Computed values

mBEEF gives TiIr5P [P4/mmm] (on the lattice of TiPt5P) a density of states within about 0.2 eV of the Fermi energy of 0.539 states/eV per atom.
mBJ gives LiAlSn2O6 [R3] an electron band mass of 0.41 m₀.
HSE06 gives cadmium aluminum sulfide (CdAl$_2$S$_4$) [P$\bar{4}$2m] (lattice parameters set to MgAl$_2$S$_4$ values) (remark: without LO-TO splitting) a highest phonon wavenumber at q = 0 (without LO–TO splitting) of 489 cm⁻¹. Measurements on unstrained CdAl2S4 (I-4) find a highest zone-centre phonon of 446.9 cm⁻¹ (single crystal, Raman scattering at room temperature).
r2SCAN predicts that BaAg$_2$Si$_2$ [I4/mmm] (+2% (110) biaxial strain) has a volume of 22.3 Å^3/atom.
PET-OMAD-S (machine-learned potential) predicts that MgSn$_2$HgTe$_4$ [P2/m] has a volume of 28.6 Å^3/atom.
rVV10 gives TiSb2O6F2 [P-3] a K$_0$ of 28 GPa.
r2SCAN gives Ga$_3$Al$_2$AsSb$_4$ [Imm2] a wavenumber of the lowest-lying optical phonon at the Brillouin zone centre (negative if imaginary) of 48.78 cm⁻¹.
GFN1-xTB (tight binding) gives In$_5$N$_4$P [R3m] (-1.5% uniaxial strain parallel to [0001]) an energy relative to the unstrained structure of 1.080 meV per atom and a uniaxial stress (tension positive) of -1.310 GPa.